TaWMoAl in F-43m by EAM (force field) => lowest optical phonon at the zone centre (negative if imaginary) 148.6 cm⁻¹
InTe, 2D slab, in the unit cell of InSe by PBE+D4 => electron affinity 3.7 eV
HfGeSi4Sb8 in I-4 by PBEsol => density of states within about 0.4 eV of the Fermi level 0.420 states/eV per atom
chalcopyrite MgSiP2 in I-42d, -1.6% uniaxial strain along [001] by PBE => volume 21 Å³ per atom [measured: unstrained MgSiP2 (I-42d): volume = 20.65 Å³/atom (diffraction)]
Cr6CdGe in Pm-3, (001) biaxial strain, ε = -0.8% by MACE-MPA-0 (machine-learned potential) => volume 13 Å³ per atom
SiGe in Ama2, -0.8% [100] uniaxial strain by PBE0 => calculated smallest direct gap 1.656 eV
KAlF4 in I-4m2 by r2SCAN => volume 15 Å³ per atom [measured: KAlF4 (P4/mbm): volume = 13.06 Å³/atom (diffraction)]
MgZnO2 in P-4m2, at 4 GPa by GW (G0W0 from PBE) => calculated smallest direct gap 3.901 eV [measured: MgZnO2 (alloy, P63mc): band gap = 4.5 eV (film)]
In4Al2B2Sb3As5 in P1 by PET-OMAD-S+D3(BJ) (machine-learned potential) => lowest optical phonon at the zone centre (negative if imaginary) 36.19 cm⁻¹
WS3 in P6/mmm by PBE+U => density of states within about 0.4 eV of the Fermi level 0.433 states/eV per atom
Zn2CdWO6 in Imm2 by PBEsol (remark: without LO-TO splitting) => top optical phonon 842 cm⁻¹
SnSi4C5 in P3m1 by PBEsol => energy of formation 0.0 eV per atom
TiZr2S6, 2D slab by r2SCAN => calculated band gap 0.9 eV
RuCo2NiSi8 in Pmmm by PBEsol => volume 13 Å³ per atom
Ni2TlSe2 in I4/mmm by WC => density of states within about 0.2 eV of the Fermi level 0.977 states/eV per atom
NbMoS2Se2 in P3m1 by optB88-vdW => density of states within about 0.2 eV of the Fermi level 0.477 states/eV per atom
YP in Fm-3m by PW91 => calculated band gap 0.0 eV [measured: band gap = 1.0 eV]
SnSiO4 in F-43m by GW (G0W0 from PBE) => calculated smallest direct gap 5.830 eV
Mo4S5Se3 in Cm by PBE+D3(BJ) => volume 18 Å³ per atom
Ge2SiN4 in P21/m, -3% biaxial strain in the (001) plane by PBE => volume 12 Å³ per atom
Zn4SSeTe2 in Pm, under 1.5 GPa by PBE (remark: doubtful) => hole mass (harmonic mean over directions) 0.417 m_e
Al3PSb2 in Imm2 by PBEsol => volume 26 Å³ per atom
SnSi3O8 in P2/m, -0.75% uniaxial strain along [001] by vdW-DF => mean electron mass 0.47 electron masses
LiCuIn2Se4 in I-4 by PBE0+D4 => calculated band gap 2.0 eV [measured: LiCuIn2Se4 (alloy, I-42d): band gap = 1.5 eV]
T1-Mo5Si3, (001) biaxial strain, ε = +0.5% by PBE => volume 15 Å³ per atom [measured: unstrained Mo5Si3 (I4/mcm): volume = 14.17 Å³/atom (diffraction)]
B6N5P in R3 by GW (G0W0 from PBEsol) => calculated smallest direct gap 5.235 eV
RbNiMo2O8 in P-3m1 by PBE+U => lattice constant a 5.790 Å, lattice constant c 7.649 Å
GeSi5 in P3m1, (0001) biaxial strain, ε = -1% by GFN1-xTB (tight binding) => volume 22 Å³ per atom
K2PdCl4 in P4/mmm, +1.5% biaxial (001) strain at constant perpendicular cell length by PBEsol => energy relative to the unstrained cell 1.014 meV/atom, mean in-plane stress, positive in tension 0.487 GPa
CdHgSe2 in P3m1, on the lattice of CdHgS2 by HSE06 => calculated smallest direct gap 0.816 eV
rutile CrO2 by PBEsol => volume 9 Å³ per atom [measured: volume = 9.50 Å³/atom (diffraction)]
PbSb2O6-type SrSb2O6 in P-31m, (0001) biaxial strain, ε = +1.5% by HSE06@PBE => calculated smallest direct gap 4.359 eV